First-principles data

Fe2Mn2Al (R-3m, #166); PBEsol; lowest Γ-point phonon frequency excluding acoustic modes (imaginary reported as negative): 220.1 cm⁻¹
4H-ZnS (P63mc), +0.5% uniaxial strain along [0001]; HSE06; cell length a: 3.830 angstrom; cell parameter along the c axis: 12.63 angstrom; theoretical density: 4.033 g/cm³; average nearest-neighbour interatomic distance: 2.351 angstrom; shortest Zn–neighbor distance in the first coordination shell: 2.350 angstrom; longest center-to-vertex distance in the Zn coordination polyhedron: 2.361 angstrom; vs experiment: unstrained ZnS (4H, P63mc): a = 3.82, c = 12.48 Å; unstrained ZnS (phase not stated): density 4.09 g/cm³ (Irtran 2)
BeZnS2 (P-4m2, #115); PBEsol; bulk modulus K: 88 GPa
In3GaP3As (Pm, #6); HSE06; lowest Γ-point phonon frequency excluding acoustic modes (imaginary reported as negative): 59.86 cm⁻¹
Li4Be4AsP3 (Imm2, #44); PET-MAD-S 1.6 (machine-learned potential); lowest Γ-point phonon frequency excluding acoustic modes (imaginary reported as negative): 99.02 cm⁻¹
Hf2ZrCu (P4/mmm, #123); SevenNet-0 (machine-learned potential); Hill shear modulus: 20.22 GPa; Young's modulus (Voigt–Reuss–Hill average): 57.52 GPa; elastic stiffness coefficient c11: 145.8 GPa; elastic stiffness coefficient c12: 109.8 GPa; elastic stiffness coefficient c13: 112.8 GPa; elastic stiffness coefficient c33: 147.0 GPa
MgHg3SeTe3 (R3m, #160); PBEsol; lowest Γ-point phonon frequency excluding acoustic modes (imaginary reported as negative): 17.89 cm⁻¹
TiTaMnNi (F-43m), -1% biaxial strain in the (001) plane; PBEsol; V/N: 13.4 A^3/atom
BaAg2VS4 (I222); HSE06; V/N: 24.0 A^3/atom
Ba2H2Br3Cl (Pm, #6); r²SCAN; heat of formation: -2.04 eV atom⁻¹
InSbS3 (Cmc21, #36); HSE06+D3(BJ); heat of formation: -0.55 eV atom⁻¹
GaAl4P2As3 (I-4m2), -0.75% uniaxial strain along [110]; r²SCAN; static dielectric constant: 10.3
TeO2 (C2, #5); PBEsol (remark: doubtful: it relaxed to a cell whose proportions differ from the given one's by over 8%); static dielectric constant: 22.5; vs experiment: TeO2 (P41212): static permittivity 23.44 (single crystal)
beta-MoNi4; PBEsol; density of states within about 0.2 eV of the Fermi energy: 1.031 states/eV per atom; direction-averaged Drude plasma frequency: 3.242 eV; free-carrier plasma energy in the ab plane: 2.968 eV; c-axis Drude plasma frequency: 3.730 eV; product of resistivity and electron mean free path, averaged over directions: 10.41 10⁻¹⁶ Ω m²; bulk resistivity × MFP, basal plane: 11.62 10⁻¹⁶ Ω m²
Pt (Fm-3m), +3% uniaxial strain along [111], other dimensions held; r²SCAN; density of states within about 0.2 eV of the Fermi energy: 1.782 states/eV per atom; average vF: 4.186 10⁵ m/s; direction-averaged Drude plasma frequency: 8.740 eV; free-carrier plasma energy in the ab plane: 8.969 eV; c-axis Drude plasma frequency: 8.262 eV; product of resistivity and electron mean free path, averaged over directions: 3.718 10⁻¹⁶ Ω m²; vs experiment: unstrained Pt (Fm-3m): plasma energy 6.6 eV (300 K, infrared Drude fit), plasma energy 5.15 eV (Drude fit by eye to infrared optical constants)
Ba2IrO4 (I4/mmm, #139), [100]–[001] shear strain: +1.2%; PET-OMat-S (machine-learned potential) (remark: without LO-TO splitting); highest Γ-point phonon frequency: 526 cm⁻¹
CsMg4P3 (P4/mmm, #123); PBEsol; θD from the mean sound velocity: 319.1 K
NbSn2S2Se4 (P3m1, #156); rVV10; heat of formation: -0.50 eV atom⁻¹
Nb6ReAl (Pm-3); PBEsol+DMFT; largest lasting magnetic moment of any d shell in the paramagnetic regime: 0.053 μ_B; largest unscreened (instantaneous) d-shell local moment: 1.732 μ_B; mass enhancement m*/m: 1.087
Na3LaO3 (Pm-3m, #221); r²SCAN; Tr(κL)/3 at 300 K: 6.236 W/m-K; Tr(κL)/3 at 300 K with zero isotopic mass variance: 6.240 W/m-K
Cd3ZnSTe3 (R3m, #160), (11-20) in-plane biaxial strain of +1.5%; PBEsol; ΔE vs. the undeformed cell: 3.302 meV per atom; average in-plane stress (σxx + σyy)/2 (tensile > 0): 1.169 GPa
full-Heusler CrCo2In, with the lattice vectors of TiCo2In; r²SCAN; density of states within about 0.2 eV of the Fermi energy: 1.317 states/eV per atom; average vF: 1.761 10⁵ m/s; spin polarization near the Fermi level: -11.43 %; maximum site-projected spin moment: 2.510 μ_B
Ga2AlAsSb2 (I-4m2, #119), under uniaxial strain of -3% in the [110] direction, other dimensions fixed; mBEEF; density of states within about 0.2 eV of the Fermi energy: 0.342 states/eV per atom; σ (uniaxial, tension positive): -5.546 GPa
FeGa (Pm-3m, #221); HSE06 (remark: doubtful: the run may have ended in a false, metastable or unconverged electronic or spin state); V/N: 13.8 A^3/atom; vs experiment: FeGa (R-3m): volume 13.33 Å³/atom (diffraction)
NbO (R-3m, #166); r²SCAN; theoretical density: 8.323 g/cm³; average nearest-neighbour interatomic distance: 2.269 angstrom; cell length a: 2.815 angstrom; cell parameter along the c axis: 9.498 angstrom; mean distance d_avg of the 6 nearest atoms from the Nb site: 2.269 angstrom; vs experiment: NbO (Pm-3m): density 7.3 g/cm³ (X-ray)
Sc2AlC (P63/mmc, #194); PBEsol; V/N: 17.2 A^3/atom
ScGa2 (Cmcm, #63); HSE06; V/N: 18.5 A^3/atom; vs experiment: ScGa2 (Imma): volume 18.06 Å³/atom (diffraction)
SnBi2S2Te2 (R3m, #160); LDA; V/N: 28.1 A^3/atom
CoFe2Cu2 (P2/m, #10); AM05; density of states within about 0.4 eV of the Fermi energy: 0.898 states/eV per atom; spin polarization near the Fermi level: -53.19 %; maximum site-projected spin moment: 2.524 μ_B
HfVPd2Si4 (P4/mmm, #123); N12; heat of formation: -0.65 eV atom⁻¹
Mg2PtSn (P63/mmc, #194); r2SCAN+D3(BJ)-ATM; density of states within about 0.2 eV of the Fermi energy: 0.193 states/eV per atom
As2Se5 (Fdd2); PBEsol; V/N: 36.7 A^3/atom